{"compound": "LuAuAl", "space_group": "P31m", "system": "neutral Al interstitial, 27-atom cell", "method": "r2SCAN+SOC", "density of states N(E) averaged over approximately EF ± 0.4 eV [states/eV per atom]": 0.305}
{"compound": "tetragonal Y4ZnSe3 (yttrium zinc selenide)", "space_group": "I4/mmm, #139", "system": "neutral vacancy on the selenium sublattice (site 1 of 2), calculated in a cell of 32 atoms", "method": "SCAN+rVV10", "density of states N(E) averaged over approximately EF ± 0.4 eV [states/eV per atom]": 0.509}
{"compound": "orthorhombic Hf2TaNbO8 (hafnium tantalum niobium oxide)", "space_group": "Cmm2, #35", "method": "DFT (LDA)", "density of states N(E) averaged over approximately EF ± 0.4 eV [states/eV per atom]": 0.549}
{"compound": "L21 NbCo2Al", "experiment": "ordered moment 0.67 μB (for Co)", "method": "vdW-DF-cx", "density of states N(E) averaged over approximately EF ± 0.4 eV [states/eV per atom]": 0.619, "spin polarisation of the electronic states near the Fermi level [%]": 2.93, "maximum site-projected spin moment [μB]": 0.916}
{"compound": "cubic intermetallic Ta3Rh", "space_group": "Pm-3n, #223", "system": "neutral tantalum-on-rhodium antisite, calculated in a cell of 32 atoms", "method": "MGGAC", "density of states N(E) averaged over approximately EF ± 0.4 eV [states/eV per atom]": 0.611}
{"compound": "trigonal SrYPt2P2 (strontium yttrium platinum phosphide)", "space_group": "P-3m1, #164", "system": "selenium dopant on a phosphorus site, substitution level 1/8", "method": "BEEF-vdW", "density of states N(E) averaged over approximately EF ± 0.4 eV [states/eV per atom]": 0.289}
{"compound": "cubic intermetallic Y2IrRh", "space_group": "Fm-3m, #225", "system": "platinum dopant on an iridium site, substitution level 1/8", "method": "DFT-HSE06", "density of states N(E) averaged over approximately EF ± 0.4 eV [states/eV per atom]": 0.320}
{"compound": "orthorhombic intermetallic Ca2In3", "space_group": "Fdd2, #43", "system": "zinc dopant on an indium site (site 1 of 2), substitution level 1/18", "method": "DFT-PBEsol", "density of states N(E) averaged over approximately EF ± 0.4 eV [states/eV per atom]": 0.517}